Simulation summary

InGaPSb in I-4m2 was studied in SCAN (remark: doubtful: it includes the strain energy of another functional's geometry), where its formation energy from the elements equals -0.19 eV per atom.
Measurements on unstrained SiO2 (P42/mnm) find an optical gap of 8.75 eV (single crystal, 290 K, optical absorption threshold). Within GGA-PBEsol, SiO2 in P6222 (+2.4% biaxial strain in the (0001) plane) is found to have a theoretical min. direct gap of 5.778 eV.
BaCuZrO₄ in I4mm (4 GPa) was studied in GGA-PBEsol, where its ΔV/V equals -2.587 %.
RuCo in Cm was studied in GGA-PBEsol, where its smallest first-neighbour distance of cobalt equals 2.480 Å and its first-shell Co bond distance (max.) equals 2.634 Å.
Within r²SCAN, ZrSiC₂ in P6₃mc (-2.25% uniaxial deformation along [0001]) is found to have a lattice parameter a of 3.327 Å, a c of 11.00 Å, a crystallographic density Dx of 4.516 g/cm³, a mean nearest-neighbour distance of 1.961 Å, a smallest first-neighbour distance of carbon of 1.868 Å and a first-shell C bond distance (max.) of 2.111 Å.
Within PBE+D3(BJ), WReS4 in Pm is found to have a volume per atom of 17.8 Å³/atom.
Within GGA-PBE, LuScTa₂Se₈ in Cm (+1.5% (010) biaxial strain) is found to have a strain energy per atom of 2.596 meV/atom and a half-trace of the in-plane stress tensor (compression negative) of 1.009 GPa.
A 2D sheet of TiSSe was studied in LDA, where its N(E) within ~0.2 eV of EF equals 0.275 states/eV per atom.
When MgGeN2 (Pna21) is measured, the band gap is 4.28 eV (film, optical transmittance). MgGeN2 in R3m was studied in HSEsol, where its theoretical bandgap equals 1.40 eV.
Within GGA-PBE, CoAl₅ in P2/m (+2% (001) biaxial strain) is found to have a N(E) within ~0.2 eV of EF of 0.397 states/eV per atom, a strain energy per atom of 5.062 meV/atom and a half-trace of the in-plane stress tensor (compression negative) of 2.876 GPa.
Within GGA-PBEsol, CrMnTe₂ in Pmma (starting from the Pmma phase) is found to have a lattice parameter a of 5.823 Å, a b of 4.058 Å, a c of 7.114 Å, a crystallographic density Dx of 7.155 g/cm³, a mean nearest-neighbour distance of 2.760 Å and a minimum nearest-neighbour distance for Cr of 2.753 Å.
ZrVSi2 in Pmc21 was studied in revTPSS, where its N(E) within ~0.2 eV of EF equals 0.612 states/eV per atom.
Within MACE-MPA-0 (machine-learned potential), ordered Al₀.₇₅In₀.₂₅P in Amm2 (atomic ordering with Ima2 symmetry) is found to have a formation energy from the elements of -0.51 eV per atom.
CaLaAlO₄ in I4mm was studied in GGA-PBEsol, where its lowest zone-center optical phonon frequency (negative if imaginary) equals 133.8 cm⁻¹, its mean high-frequency relative permittivity equals 4.319, its long-wavelength refractive index n∞ averaged over polarisation directions equals 2.078 and its optical birefringence (extraordinary minus ordinary) equals 0.027.
ordered Cd₀.₁Zn₀.₉ in Amm2 (10 GPa) was studied in r²SCAN, where its N(E) within ~0.2 eV of EF equals 0.196 states/eV per atom.
Within r²SCAN, Sn6PbSi3 in Cm (on the lattice of Sn6GeSi3) is found to have a mean nearest-neighbour distance of 2.544 Å and a mean distance d_avg of the 4 nearest atoms from the Pb site of 2.741 Å.